Calculated properties

According to PBE0, LaAuO<sub>2</sub> in No. 166 (P = 10 GPa) has a computed lowest direct band-gap energy E<sub>dir</sub> of 4.351 eV. According to rev-vdW-DF2, Sn<sub>2</sub>Ge<sub>2</sub>SeS<sub>2</sub>Te in No. 6 (uniaxial strain ∥ [001]: +1.6%, transverse dimensions constant) has a computed lowest direct band-gap energy E<sub>dir</sub> of 0.588 eV. At the r2SCANh level, tin nitride in No. 220 (P = 20 GPa) shows a computed lowest direct band-gap energy E<sub>dir</sub> of 2.748 eV. As measured, Sn3N4 (Fd-3m) at ambient pressure has a band gap of 1.6 eV (powder, soft X-ray absorption and emission spectroscopy). At the PBE0+D3(BJ) level, HfPtS<sub>4</sub> in No. 10 (biaxially strained by +1.6% in the (001) plane, cell otherwise fixed) shows a computed lowest direct band-gap energy E<sub>dir</sub> of 2.581 eV. At the r2SCAN+rVV10 level, Na2HPO4 in P21 (+1% uniaxial strain along [010]) shows a computed lowest direct band-gap energy E<sub>dir</sub> of 5.667 eV. At the revPBE level, NaMgAs in No. 129 shows a computed lowest direct band-gap energy E<sub>dir</sub> of 0.964 eV. According to LDA, w-boron arsenide ((0001) in-plane biaxial strain of +1.2%) has a computed lowest direct band-gap energy E<sub>dir</sub> of 1.881 eV. Experimentally, unstrained BAs (zinc blende, F-43m) has a smallest direct gap of 4.12 eV (300 K, spectroscopic ellipsometry). At the PBE level, GeSi<sub>2</sub>O<sub>6</sub> in No. 21 (biaxially strained by +3% in the (010) plane, cell otherwise fixed) shows a computed lowest direct band-gap energy E<sub>dir</sub> of 4.301 eV.